How well do first-principles methods describe SrSe (Fm-3m)?

Direct gap: calculated: HSE06@PBE 3.65 eV; DFT-PBEsol 2.56 eV; DFT (LDA) 2.48 eV; DFT-r2SCAN 3.27 eV; GW (G0W0 from PBE) 4.02 eV; PBE+D3(BJ) 2.66 eV | measured: 4.47 eV (smallest direct gap, NaCl type, single crystal, 2 K, direct gap at X point); 4.47 eV (smallest direct gap, single crystal, optical spectra)
Static dielectric constant: calculated: DFT (LDA) 11.26 | measured: 8.5
Band gap: calculated: DFT (LDA) 1.88 eV; HSE06@PBE 3.01 eV; GW (G0W0 from PBE) 3.38 eV; DFT-r2SCAN 2.69 eV; PBE+D3(BJ) 2.07 eV; DFT-PBEsol 1.97 eV | measured: 3.73 eV (optical gap, NaCl type, 300 K, absorption edge); 3.81 eV (NaCl type, single crystal, 2 K, indirect, X conduction band to Γ valence band); 3.81 eV (single crystal, optical spectra)